With PET-OMAD-S (machine-learned potential), we obtain for AgCaAs (space group P6_3mc, #186) a mean atomic volume of 21.1 Å3/atom. In experiments on AgCaAs (P-62m), the volume is 21.32 Å³/atom (diffraction).
Calculations on InGa3AsBi3 (space group Amm2, #38) ((001) plane strained biaxially by -0.5%) with DFT (LDA) yield a mean atomic volume of 29.5 Å3/atom.